[DFT (r2SCAN)] Ta2AuBe2 (Immm): density = 14.18 g/cm^3, energy above the lowest-energy combination of other phases = 45 meV per atom, crystal binding energy relative to isolated atoms = 5.58 eV/atom, density of states at the Fermi level = 0.42 per eV per atom
[hybrid DFT (HSE06)] pyrite-type platinum diphosphide (Pa-3): calculated smallest direct band-gap energy Eg,dir = 2.12 eV
[DFT (PBEsol)] ZrPdP (Pnma): PBEsol orientation-averaged coefficient of linear thermal expansion α at 300 K in the full quasiharmonic approximation = 10.8 ppm/°C, PBEsol percentage of the other modes' thermal expansion cancelled at 300 K by phonons that stiffen on expansion = 0.0 %
[r2SCAN+rVV10] TiGePo (I4/mmm): cell volume per atom = 23 Å3/atom
[DFT (r2SCAN)] Ti2CN (P4/mmm): density = 5.17 g/cm^3, energy above the lowest-energy combination of other phases = 0 meV per atom, crystal binding energy relative to isolated atoms = 6.94 eV/atom, density of states at the Fermi level = 0.31 per eV per atom
[optB86b-vdW] rhombohedral GeSe (R3m): magnetic moment = 0.0 μ_B/atom
[r2SCAN+rVV10] CsCl-type thallous iodide: density = 7.50 g/cm^3, energy above the lowest-energy combination of other phases = 9 meV per atom, crystal binding energy relative to isolated atoms = 2.62 eV/atom [lab value: density 7.45 g/cm³ (cubic, calculated from unit cell), cohesive energy 98.9 kcal/mol (CsCl type)]
[DFT (r2SCAN)] SiP2 (Pnnm): cell volume per atom = 16 Å3/atom [lab value: SiP2 (Pa-3): volume 15.36 Å³/atom (diffraction)]